Computed values

trigonal Pt17BO36 (P-3m1, No. 164) / optB86b-vdW / net magnetic moment: 0.00 μB per atom
triclinic Cu3Mo2O8(OH)2 (P-1, No. 2) / r2SCAN+U / volume: 12.2 Å³ per atom [measured: volume = 12.19 Å³/atom (296 K, diffraction)]
orthorhombic Zr4CN (Imma, No. 74) / r²SCAN / density: 6.42 g/cm³ / energy above competing phases: 41 meV/atom / cohesive energy: 6.88 eV/atom / states at Fermi level: 0.41 per eV per atom
RbIr2Sb2 (I4/mmm) / r²SCAN / shear modulus: 29 GPa / Young's modulus: 73 GPa